DFT results

[DFT (LDA)] CuPt-ordered Ga2AsSb in R3m: volume per atom = 25.0 Å3/atom
[MACE-MPA-0 (machine-learned potential)] As2BaCoPd in I-4m2 (remark: not the ground state): min. optical phonon freq. at Γ (imag. as negative) = 62.43 cm⁻¹
[PET-OMat-S (machine-learned potential)] Cl4Cs2Hg in P2_1, +0.8% biaxial strain in the (010) plane: volume per atom = 40.7 Å3/atom; vs observed: unstrained Cl4Cs2Hg (Pnma): volume 35.38 Å³/atom (diffraction)
[LDA (VWN)] GeBi3SbTe7 in P3m1, at 1 GPa (remark: doubtful: the gap is so narrow that the bands may be inverted): harmonic mean of the directional hole effective masses = 0.054 m_0
[SCAN] As2In5P2Sb in I-4m2 (remark: doubtful: it includes the strain energy of another functional's geometry): E_f = -0.27 eV atom⁻¹
[DFT-PBE] HgCdTe2 in P-4m2: ρ_calc = 6.495 g/cm^3, ⟨dNN⟩ = 2.863 Å, lattice parameter a = 4.688 Å, lattice parameter c = 6.610 Å, mean Cd-site bond distance (CN = 4) = 2.859 Å
[r2SCAN+SOC] B2LuOs3 in P6/mmm, +1.6% biaxial strain in the (10-10) plane, other dimensions held: calculated band gap = 0.00 eV; vs observed: unstrained B2LuOs3 (CaCu5 type, P6/mmm): band gap 0 eV (a metal, no gap)
[DFT-PBEsol] Au2In3Sn in R3m, +1% uniaxial strain along [1-100]: mean transverse normal strain = -0.370 %
[DFT (LDA)] S2Se2SnV in P3m1, +1% biaxial strain in the (0001) plane: net spin moment = 0.17 μB per atom
[DFT-PBEsol] AlIr2Si2 in P-3m1: volume per atom = 14.6 Å3/atom
[DFT-PBE] Bi2SeSn2Te4 in Cm: E_f = -0.24 eV atom⁻¹
[DFT-PBE] AsBiCd2Se6 in P31m, on the lattice of Cd2BiAsTe6: N(E) within ~0.2 eV of EF = 1.023 states/eV per atom
[DFT-PBEsol] ordered Sn0.25Si0.75C in P-43m, +0.5% biaxial strain in the (111) plane: CBM effective mass = 0.60 m_0
[GFN1-xTB (tight binding)] ordered In0.5Ga0.5P in P3m1, -0.8% biaxial strain in the (0001) plane: min. optical phonon freq. at Γ (imag. as negative) = 53.25 cm⁻¹
[DFT (LDA)] SbScSeTe2, ultrathin sheet (remark: without LO-TO splitting): maximum zone-center phonon frequency (no LO-TO splitting) = 258 cm⁻¹
[DFT (r2SCAN)] Mg4O8SiTi in P3m1: E_f = -3.07 eV atom⁻¹
[MACE-MPA-0 (machine-learned potential)] CrCsP2Se7 in C2: volume per atom = 31.3 Å3/atom
[DFT-PBEsol] AgNi in R-3m, at 1.5 GPa: lattice parameter a = 2.685 Å, lattice parameter c = 12.91 Å, ρ_calc = 10.29 g/cm^3, ⟨dNN⟩ = 2.653 Å, mean Ag-site bond distance (CN = 12) = 2.669 Å
[DFT-PBE] MgO6Pb2Te in I4/mmm: lattice parameter a = 5.709 Å, lattice parameter c = 8.072 Å, ρ_calc = 8.361 g/cm^3, ⟨dNN⟩ = 2.142 Å
[DFT-PBEsol] rhombohedral BaO3Ti (remark: without LO-TO splitting): maximum zone-center phonon frequency (no LO-TO splitting) = 519 cm⁻¹; vs observed: highest zone-centre phonon 522 cm⁻¹ (single crystal, Raman scattering)
[HSE06@PBE] wurtzite GaN: calculated band gap = 3.21 eV; vs observed: band gap 3.4 eV (2H)
[DFT (r2SCAN)] Al3O6Y in C2/m, -2.4% biaxial strain in the (001) plane (remark: doubtful): harmonic mean of the directional hole effective masses = 1.290 m_0, energy relative to the unstrained structure = 15.70 meV per atom
[PBE+D3(BJ)] Mo3Se3Te5W in Pm, -3% biaxial strain in the (001) plane: volume per atom = 22.1 Å3/atom
[GW (G0W0@PBE)] wurtzite MgTe, started as wurtzite: calculated band gap = 3.53 eV; vs observed: band gap 3.49 eV (β, wurtzite, direct)